DFT results

Within PET-OMat-S (machine-learned potential), Co3NiSiGe (Pm) (+4.5% biaxial strain in the (010) plane) is found to have an average volume per atom of 12 Å³/atom. cubic NbMo (No. 221) was studied in optB88-vdW, where its average volume per atom equals 17 Å³/atom. Within revPBE, LaSb5O12 (R-3m) (-2.4% biaxial strain in the (0001) plane) is found to have an energy difference ΔE with respect to the unstrained lattice of 11.36 meV per atom and an average in-plane stress (σ_xx + σ_yy)/2 (tensile > 0) of -5.027 GPa. Within LDA, a 2D slab of MoSSe is found to have an ionization energy of 5.9 eV. rhombohedral ZnIn5 (No. 155) was studied in MACE-MPA-0 (machine-learned potential), where its ΔE_f equals 0.1 eV/atom. Within PBEsol, orthorhombic barium cuprate (No. 63) is found to have a N(E) within ~0.2 eV of E_F of 0.171 states/eV per atom. Within PBE, orthorhombic W2F5 (No. 74) (remark: doubtful: a missing or small moment may come from starting with too little spin, or none) is found to have a N(E) within ~0.4 eV of E_F of 0.863 states/eV per atom. Within PBE+U, orthorhombic GdY2MoB7 (No. 63) is found to have a lattice constant a of 3.486 Å, a b lattice parameter of 15.99 Å and a c-axis lattice parameter of 9.523 Å. orthorhombic Ga3AlP2Sb2 (No. 38) was studied in PET-MAD-S 1.6 (machine-learned potential), where its shear modulus (VRH average) equals 36.74 GPa, its VRH-averaged elastic modulus E equals 91.99 GPa, its ν_H equals 0.252, its Vickers hardness (empirical model) equals 5.547 GPa, its longitudinal wave velocity of the polycrystalline aggregate equals 4.905 km s⁻¹ and its polycrystalline transverse sound velocity equals 2.824 km s⁻¹. Within LDA, tetragonal Ni5Au3 (No. 139) ((110) in-plane biaxial strain of -3%, no out-of-plane cell relaxation) is found to have a net magnetization of 0.2 μB per atom. Within MACE-MPA-0 (machine-learned potential), orthorhombic Sn2SiGeO8 (No. 47) is found to have a polycrystalline transverse sound velocity of 4.031 km s⁻¹ and an elastic-constant Debye temperature T_D of 606.1 K. Within r²SCAN+rVV10, indium antimonide-I (uniaxial strain ε = +1% along [111]) is found to have an average volume per atom of 35 Å³/atom. As measured, unstrained InSb (F-43m) has a volume of 33.98 Å³/atom (diffraction). Within vdW-DF, B2 CoGa (No. 221) is found to have an average volume per atom of 13 Å³/atom. Measurements on it find a volume of 11.98 Å³/atom (diffraction). Within PBEsol, MoFeNi2P2 (Amm2) (-1% biaxial strain in the (001) plane) is found to have a net magnetization of 0.3 μB per atom. Within HSE03, hexagonal calcium hydride chloride (No. 194) is found to have a theoretical electronic band gap of 4.6 eV. orthorhombic GeSi2O6 (No. 21) was studied in r²SCAN (remark: doubtful), where its orientationally averaged effective hole mass (harmonic average) equals 3.016 m_0. Within LDA, B20 RuGe (No. 198) is found to have an average volume per atom of 14 Å³/atom. Within PBEsol, CuCrTe2 (P-3m1) is found to have an average volume per atom of 21 Å³/atom. cubic Zn4Te3S (No. 215) (-1.6% (001) biaxial strain) was studied in PBEsol (remark: doubtful), where its electron effective mass m* equals 0.11 m_0. Within PBE, MgZn4S4Se (R3m) (+3% uniaxial strain along [0001]) is found to have an orientationally averaged effective hole mass (harmonic average) of 0.571 m_0, an energy difference ΔE with respect to the unstrained lattice of 6.046 meV per atom and a uniaxial stress σ (positive in tension) of 3.107 GPa. CrWN2 (Pmm2) (-2% uniaxial strain along [010]) was studied in PBEsol, where its longest center-to-vertex distance in the N coordination polyhedron equals 2.120 Å and its average strain perpendicular to the loading direction equals 0.404 %. NiMn2Se4 (Fd-3m) was studied in PBE (remark: doubtful), where its average volume per atom equals 19 Å³/atom. orthorhombic YInAlN3 (No. 44) was studied in PBE, where its theoretical direct gap E_g,dir equals 1.199 eV. Within PBE+D3(BJ), monoclinic CuSO3 (No. 11) is found to have a theoretical direct gap E_g,dir of 0.471 eV. Within HSE06+D3(BJ), orthorhombic MgCdZn2O4 (No. 44) (remark: doubtful: the cells may differ in a second way, such as a distortion that only some of them made, so their differences needn't come from the stated change) is found to have a theoretical electronic band gap of 2.0 eV. WIrO6 (P4/mmm) was studied in PBEsol, where its N(E) within ~0.2 eV of E_F equals 0.391 states/eV per atom. Within PBE0@PBE, Sr2HfSnO6 (P4/mmm) is found to have a theoretical electronic band gap of 5.2 eV. Within vdW-DF-cx, Cd2ZnTe3 (P-3m1) is found to have a ΔE_f of -0.2 eV/atom. rhombohedral Y2HgP2Br2 (No. 160) was studied in r²SCAN, where its density ρ equals 4.788 g/cm3, its mean nearest-neighbour (NN) spacing equals 2.694 Å, its lattice constant a equals 8.253 Å, its c-axis lattice parameter equals 21.17 Å and its average first-shell bond length around the Hg site equals 2.496 Å. trigonal In2AlP3 (No. 156) was studied in GFN1-xTB (tight binding), where its average volume per atom equals 25 Å³/atom. trigonal BaBVO5 (No. 154) was studied in PBE+U, where its largest local spin magnetic moment μ_spin equals 0.000 μB. MgCdSn2P4 (I-4) was studied in HSE06@PBE, where its theoretical direct gap E_g,dir equals 1.633 eV.